Computed values

- Pt2SBr2 (I-4m2): HSE06+D3 energy of formation -0.4 eV/atom
- KPd2P2 (P4/mmm), no spin: r²SCAN+rVV10 density 5.97 g/cm³, cohesive energy 3.88 eV/atom, states at Fermi level 0.567 per eV per atom
- Co3Fe11Pd2 (Pm-3m, cubic): r2SCAN meta-GGA volume 12 Å³/atom
- GeO5PbTi (Fmmm, orthorhombic), start: r²SCAN: G0W0@r²SCAN least direct gap by G0W0 from r2SCAN 4.87 eV, excess of the least direct gap over the band gap by G0W0 from r2SCAN 0.09 eV
- Ba2EuO3 (Cmcm): r²SCAN+rVV10 (remark: the magnetic order is undecided) net moment 1.2 μB/atom
- F6InY (Imma, orthorhombic): GGA-PBE net moment 0.0 μB/atom
- I6Rb2Ti (P-3m1, trigonal): r²SCAN+rVV10 density 4.57 g/cm³, energy above competing phases 23 meV/atom, cohesive energy 2.94 eV/atom
- KMnO4 (P-4, tetragonal): GGA-PBE density 2.44 g/cm³, energy above competing phases 10 meV/atom, cohesive energy 4.42 eV/atom; vs lab value: KMnO4 (Pnma): cohesive energy = 2203.8 kJ/mol (enthalpy of atomisation at 298 K); KMnO4 (orthorhombic, Pnma): density = 2.7 g/cm³ (298 K)
- Os2Si (I4/mmm, tetragonal): GGA-PBE density 16.82 g/cm³, energy above competing phases 169 meV/atom, cohesive energy 7.20 eV/atom, states at Fermi level 0.79 per eV per atom
- Ga2GeMgN4 (I-42m, tetragonal): r2SCAN meta-GGA density 5.27 g/cm³, energy above competing phases 24 meV/atom, cohesive energy 4.47 eV/atom
- Br4Cr3I3Te (P3m1, trigonal): HSE06 hybrid DFT calculated least direct gap 1.94 eV
- I (Immm, orthorhombic): GGA-PBE net moment 0.0 μB/atom
- Th4Pa3Ru3 (P63mc): r2SCAN meta-GGA shear modulus 30 GPa, Young's modulus 80 GPa
- Cl4LuNa (P2/c, monoclinic): GGA-PBE volume 28 Å³/atom
- Ca2F7Lu (Imm2, orthorhombic): HSE06 hybrid DFT calculated band gap 8.4 eV
- Dy2Tl (P63/mmc): GGA-PBE volume 28 Å³/atom; vs lab value: volume = 26.98 Å³/atom (diffraction)